At the HSE06+D3 level, K₂LaBiTe₄ (P2/m) shows a mean atomic volume of 35.5 Å^3/atom.
In experiments on CoSbS (Pmn21), the volume is 17.15 Å³/atom (diffraction). At the GGA-PBE level, costibite (cobalt sulfoantimonide) shows a mean atomic volume of 17.2 Å^3/atom.
According to r2SCAN+U+rVV10, FePdOCl₃ (Pm) has a mean atomic volume of 18.6 Å^3/atom.
At the r²SCAN level, SrCu₂SiP₃ (P4₂/mmc) shows a mean atomic volume of 18.9 Å^3/atom.
According to vdW-DF3-opt2, Na₃Cd₂Cl₇ (R3̄m) has a mean atomic volume of 26.4 Å^3/atom.
According to r2SCAN+rVV10, Tl₂BaGeTe₄ (I4̄2m) has a mean atomic volume of 34.2 Å^3/atom.
As measured, NaTi2O4 (Pnma) has a volume of 10.51 Å³/atom (diffraction). At the r²SCAN level, NaTi₂O₄ (Imma) shows a mean atomic volume of 11.3 Å^3/atom.
At the r²SCAN level, NaMn2O4 (C2/m) shows a mean atomic volume of 10.0 Å^3/atom.
According to r2SCAN+U, FeAlF₆ (R3̄) has a mean atomic volume of 11.6 Å^3/atom.
According to HSE06+D3, CaGeOTeS (P212121) has a mean atomic volume of 21.9 Å^3/atom.
At the r²SCAN level, NiRe₂O₆ (P2₁/c) shows a mean atomic volume of 10.6 Å^3/atom.
According to GGA-PBE, CsKSrSn₄ (R3m) has a mean atomic volume of 38.9 Å^3/atom.
At the r2SCAN+rVV10 level, HgIBr (Pmn21) shows a mean atomic volume of 35.6 Å^3/atom.
Experiment gives BaB2O4 (R3c) a volume of 13.70 Å³/atom (153 K, diffraction). According to HSE06, beta-BBO (barium metaborate) has a mean atomic volume of 14.0 Å^3/atom.
At the r²SCAN level, NaSrRu₈O₁₆ (P4/m) shows a mean atomic volume of 10.7 Å^3/atom.
At the r²SCAN level, BaB2O3F2 (P31m) shows a mean atomic volume of 10.9 Å^3/atom.
At the r²SCAN level, PbTiF6 (R-3) (no spin) shows a mean atomic volume of 13.0 Å^3/atom.
In experiments on TlAgTe2 (I-4m2), the volume is 29.23 Å³/atom (diffraction). At the r2SCAN+rVV10 level, TlAgTe₂ (I4̄2d) (no spin) shows a mean atomic volume of 34.5 Å^3/atom.
According to r2SCAN+rVV10, GeAs₂ (germanium diarsenide) (Pbam) has a mean atomic volume of 24.0 Å^3/atom.
According to r²SCAN, Fe₂BeAl (Fm3̄m) (no spin) has a mean atomic volume of 10.2 Å^3/atom.
According to r²SCAN, Ni₁₆N₃ (R3̄m) has a mean atomic volume of 10.1 Å^3/atom.
According to r2SCAN+rVV10, SrHgBr₄ (I4₁/a) has a mean atomic volume of 31.8 Å^3/atom.
At the r2SCAN+rVV10 level, NbMo₃Ga₃ (P6̄m2) shows a mean atomic volume of 15.1 Å^3/atom.
According to r2SCAN+U, CsRb₂MnO₄ (I4̄2m) has a mean atomic volume of 21.5 Å^3/atom.
At the r2SCAN+D4 level, B₄S₆Cl₄ (P1) shows a mean atomic volume of 23.9 Å^3/atom.
According to r²SCAN, Cu2ZnB2S5 (C2) has a mean atomic volume of 15.1 Å^3/atom.
At the r2SCAN+D3 level, (SBrF₂)(BF₄) (Cm) shows a mean atomic volume of 16.1 Å^3/atom.
In the lab, BaTaS3 (P63/mmc) shows a volume of 23.31 Å³/atom (diffraction). According to HSEsol, BaTaS3 (P63/mmc) has a mean atomic volume of 22.7 Å^3/atom.
At the r2SCAN+rVV10 level, Rb₄BiSbCl₁₂ (R3̄m) shows a mean atomic volume of 29.4 Å^3/atom.
In experiments on SrAgSb (P63/mmc), the volume is 27.93 Å³/atom (diffraction). According to r²SCAN, SrAgSb (P6₃/mmc) (no spin) has a mean atomic volume of 28.6 Å^3/atom.
According to GGA-PBE, LuAgSn (P6₃mc) has a mean atomic volume of 23.2 Å^3/atom.
According to GGA-PBE, NaCeS2 (R-3m) has a mean atomic volume of 25.0 Å^3/atom.